Computed values

Within PBE0, cubic Zr3N4 is found to have an average volume per atom of 10.9 Å^3/atom. As measured, it has a volume of 10.94 Å³/atom (diffraction).
Within BEEF-vdW, beta-LiAl [#227] is found to have an average volume per atom of 15.8 Å^3/atom.
Within BEEF-vdW, alpha-Na2B4O7 is found to have an average volume per atom of 11.7 Å^3/atom. In the lab, it shows a volume of 10.13 Å³/atom (diffraction).
Ca3Al2Si3O12 [#230] was studied in optB88-vdW, where its average volume per atom equals 10.5 Å^3/atom. As measured, it has a volume of 10.41 Å³/atom (348 K, diffraction).
orthoferrite TbFeO3 was studied in HSE06+D3, where its average volume per atom equals 11.1 Å^3/atom. Experiment gives TbFeO3 (Pnma) a volume of 11.39 Å³/atom (diffraction).
cubic La2O3 [Ia-3] was studied in r2SCAN+D3, where its average volume per atom equals 18.3 Å^3/atom. Experiment gives it a volume of 18.62 Å³/atom (diffraction).
Within r2SCAN0, Sr2YNbO6 [#14] is found to have an average volume per atom of 13.9 Å^3/atom. As measured, Sr2YNbO6 (P21/c) has a volume of 14.05 Å³/atom (293 K, diffraction).
Within HSE06+D3, CaCuP2O7 [#14] is found to have an average volume per atom of 11.5 Å^3/atom. As measured, it has a volume of 11.77 Å³/atom (diffraction).
Within PBE0, D022 TaAl3 [#139] is found to have an average volume per atom of 15.7 Å^3/atom. Experimentally, it has a volume of 15.75 Å³/atom (293 K, diffraction).
Within OFR2, tetragonal CeC2 is found to have an average volume per atom of 14.6 Å^3/atom. Experiment gives it a volume of 16.21 Å³/atom (diffraction).
KBO2 [#167] was studied in r2SCAN, where its average volume per atom equals 14.2 Å^3/atom. In the lab, it shows a volume of 14.37 Å³/atom (diffraction).
β-FeSe [#129] was studied in B3LYP, where its average volume per atom equals 42.6 Å^3/atom. Experimentally, it has a volume of 19.68 Å³/atom (293 K, diffraction).
Within HSE06, NaB3O5 [P21/c] is found to have an average volume per atom of 11.3 Å^3/atom. As measured, it has a volume of 11.12 Å³/atom (diffraction).
CeNi2Al3 [#191] was studied in HSE06+D3, where its average volume per atom equals 15.8 Å^3/atom.
2-MnP4 [#2] was studied in PBE+D3, where its average volume per atom equals 14.1 Å^3/atom. As measured, it has a volume of 14.61 Å³/atom (diffraction).
Within revTPSS, ScCl3 [#148] (remark: it relaxed far from the starting structure) is found to have an average volume per atom of 33.2 Å^3/atom. As measured, it has a volume of 26.11 Å³/atom (293 K, diffraction).
Within PBE+D3, FeAl2O4 [#227] (remark: D3 may have made this false) is found to have an average volume per atom of 9.7 Å^3/atom. As measured, it has a volume of 9.69 Å³/atom (diffraction).
zinc-blende HgSe [F-43m] was studied in r2SCAN+D3, where its average volume per atom equals 29.1 Å^3/atom. As measured, it has a volume of 28.07 Å³/atom (diffraction).
Within vdW-DF2, tetradymite-type Sb2Te2Se [R-3m] is found to have an average volume per atom of 36.1 Å^3/atom. As measured, it has a volume of 30.32 Å³/atom (302 K, diffraction).
alpha-Li3N was studied in PBE0, where its average volume per atom equals 10.8 Å^3/atom. When it is measured, the volume is 11.36 Å³/atom (diffraction).
Within vdW-DF3-opt2, spinel Sn3N4 [Fd-3m] is found to have an average volume per atom of 13.4 Å^3/atom.
perovskite KCoF3 [#221] was studied in r2SCAN, where its average volume per atom equals 13.3 Å^3/atom. Experimentally, it has a volume of 13.49 Å³/atom (diffraction).
olivine LiMgPO4 was studied in PBE+D3, where its average volume per atom equals 10.0 Å^3/atom. As measured, it has a volume of 10.05 Å³/atom (diffraction).
Within B3LYP, tetragonal BaC2 is found to have an average volume per atom of 23.9 Å^3/atom.
Pb7O4(BO3)Br3 [#15] was studied in PBE (remark: it relaxed far from the starting structure), where its average volume per atom equals 23.2 Å^3/atom. Experimentally, it has a volume of 21.17 Å³/atom (293 K, diffraction).
Ag8GeS6 [#33] was studied in optB88-vdW (remark: it relaxed far from the starting structure), where its average volume per atom equals 20.4 Å^3/atom. Experimentally, it has a volume of 19.99 Å³/atom (diffraction).
parawollastonite-type CdSiO3 was studied in PBE+D3, where its average volume per atom equals 12.9 Å^3/atom. Experiment gives it a volume of 12.62 Å³/atom (293 K, diffraction).
Within PBE+U, AlVTe2O8 [#14] is found to have an average volume per atom of 14.0 Å^3/atom. In experiments on it, the volume is 13.05 Å³/atom (298 K, diffraction).
Within AM05, monoclinic CrS is found to have an average volume per atom of 12.7 Å^3/atom. In the lab, CrS (P63/mmc) shows a volume of 14.81 Å³/atom (diffraction).
Within HSEsol, Cs2CdSn3Se8 [P212121] is found to have an average volume per atom of 33.8 Å^3/atom. As measured, it has a volume of 33.44 Å³/atom (293 K, diffraction).
Within revPBE, Th2S3 [#62] is found to have an average volume per atom of 23.7 Å^3/atom. As measured, it has a volume of 23.61 Å³/atom (diffraction).
InBr3 [#12] was studied in BEEF-vdW, where its average volume per atom equals 35.2 Å^3/atom. Experimentally, InBr3 (C2/m) has a volume of 30.33 Å³/atom (diffraction).